Computed values

Task: estimate the r2SCANh result for graphite (C) (P63/mmc).
Answer: volume 9.2 Å³/atom
When it is measured, the volume is 8.82 Å³/atom (diffraction).

Q: What does rVV10 give for Be$_{3}$Al$_{2}$Si$_{6}$O$_{18}$ beryl?
A: The isotropic shear modulus is 71.7 GPa, the isotropic Young's modulus is 188 GPa, the isotropic Poisson's ratio is 0.314, the elastic constant C11 is 286 GPa, the elastic constant C12 is 121 GPa and the elastic constant C13 is 113 GPa.
As measured, it has a shear modulus of 79.2 GPa (beryl, 298 K, Voigt-Reuss-Hill average), a Poisson's ratio of 0.306 (beryl, single crystal, 298 K, sample of density 2.724 g/cm3, Hill average from single-crystal elastic constants, ultrasonic pulse), a C11 of 304.2 GPa (beryl, single crystal, 298 K), a C12 of 123.8 GPa (beryl, single crystal, 298 K) and a C13 of 118.5 GPa (hexagonal, single crystal, 298 K).